Simulation summary

## TaMo2CN2 (P-6m2)
PET-MAD-S 1.6 (machine-learned potential) results
volume: 10.5 Å³/atom

## ordered ZnSe$_{0.5}$Te$_{0.5}$ (P$\bar{4}$m2), -2.4% biaxial strain in the (001) plane
DFT-PBE results
volume: 25.8 Å³/atom

## rock-salt CaSe (Fm$\bar{3}$m), at 6 GPa
DFT-PBEsol results
volume: 22.9 Å³/atom

## ordered In$_{0.75}$Al$_{0.25}$P (P3m1)
PET-OMAD-S (machine-learned potential) results
volume: 24.1 Å³/atom

## CaAl2Si2-type BaMg$_2$As$_2$ (P$\bar{3}$m1)
PET-OMat-S (machine-learned potential) results
volume: 27.6 Å³/atom

## GaAs
PET-OMAD-S (machine-learned potential) results
volume: 22.7 Å³/atom
measured: volume 22.59 Å³/atom (diffraction)

## Al$_2$CGe (P6$_3$/mmc)
DFT-r2SCAN results
volume: 13.1 Å³/atom

## LaAuSb$_2$ (P4/nmm)
DFT-PBEsol results
volume: 25.3 Å³/atom
measured: volume 25.66 Å³/atom (diffraction)

## B1 ZrN
DFT-PBEsol results
volume: 11.8 Å³/atom
measured: volume 11.99 Å³/atom (diffraction)

## w-BN, at 2.5 GPa
GFN1-xTB (tight binding) results
volume: 5.9 Å³/atom
measured: BN (F-43m) at ambient pressure: volume 5.91 Å³/atom (diffraction)

## NiAs-type NiSb, at 20 GPa
DFT-r2SCAN results
volume: 15.2 Å³/atom
measured: NiSb (P63/mmc) at ambient pressure: volume 17.28 Å³/atom (diffraction)

## rutile GeO2 (P42/mnm)
DFT (LDA) results
volume: 9.4 Å³/atom
measured: volume 9.26 Å³/atom (diffraction)

## B2 CoAl (Pm-3m)
MEAM (force field) results
volume: 11.7 Å³/atom

## BeZnS$_2$ (P$\bar{4}$m2), -1.2% uniaxial strain along [001]
MACE-MPA-0 (machine-learned potential) results
volume: 17.1 Å³/atom

## GaAl$_2$PSb$_2$ (Cm)
BLYP+D3 results
volume: 27.3 Å³/atom

## InGaN2 (P-4m2), +1% biaxial strain in the (110) plane
SevenNet-l3i5+D3(BJ) (machine-learned potential) results
volume: 13.6 Å³/atom

## rock-salt TaC (Fm$\bar{3}$m), +1.2% uniaxial strain along [001]
MACE-MPA-0 (machine-learned potential) results
volume: 11.2 Å³/atom
measured: unstrained TaC (Fm-3m): volume 11.04 Å³/atom (diffraction)

## rock-salt ScAs (Fm-3m)
DFT-r2SCAN results
volume: 20.5 Å³/atom
measured: volume 20.39 Å³/atom (diffraction)

## CoCuIn$_2$ (Fm$\bar{3}$m)
DFT-PBEsol results
volume: 15.3 Å³/atom

## palladinite (PdO)
DFT-PBE results
volume: 12.9 Å³/atom
measured: volume 12.23 Å³/atom (diffraction)

## hcp Mg
RPBE results
volume: 23.5 Å³/atom
measured: volume 23.24 Å³/atom (diffraction)

## rock-salt HfN (Fm$\bar{3}$m), +3% biaxial strain in the (001) plane
DFT-r2SCAN results
volume: 12.2 Å³/atom
measured: unstrained HfN (Fm-3m): volume 11.53 Å³/atom (diffraction)

## full-Heusler LiIrGa$_2$
DFT (LDA) results
volume: 13.3 Å³/atom
measured: volume 13.53 Å³/atom (diffraction)

## Nowotny–Juza LiCdAs
PBEsol+D3 results
volume: 19.8 Å³/atom

## ordered K$_{0.75}$Li$_{1.25}$S (P$\bar{4}$3m)
PET-OMAD-S (machine-learned potential) results
volume: 22.6 Å³/atom

## NaCl
DFT-PBE results
volume: 23.2 Å³/atom
measured: volume 22.43 Å³/atom (298 K, diffraction)

## 3C-SiC (F$\bar{4}$3m), +1.6% uniaxial strain along [110]
PET-MAD-S 1.6 (machine-learned potential) results
volume: 10.5 Å³/atom
measured: unstrained SiC (F-43m): volume 10.35 Å³/atom (diffraction)

## L12 TaCo$_3$ (Pm$\bar{3}$m), -1% uniaxial strain along [001]
DFT-r2SCAN results
volume: 11.6 Å³/atom
measured: unstrained TaCo3 (Pm-3m): volume 12.36 Å³/atom (diffraction)

## ScCuS$_2$ (P3m1), -0.8% uniaxial strain along [0001]
PET-OMat-S+D3(BJ) (machine-learned potential) results
volume: 17.5 Å³/atom
measured: unstrained ScCuS2 (P3m1): volume 18.40 Å³/atom (diffraction)

## O3-NaRhO2 (R-3m)
MACE-MPA-0 (machine-learned potential) results
volume: 11.3 Å³/atom
measured: volume 10.75 Å³/atom (diffraction)

## Ge, at 1.5 GPa
DFT-PBEsol results
volume: 22.3 Å³/atom
measured: Ge (Fd-3m) at ambient pressure: volume 22.64 Å³/atom (298 K, diffraction)

## antifluorite Li$_2$O
DFT-r2SCAN results
volume: 8.0 Å³/atom
measured: volume 8.23 Å³/atom (diffraction)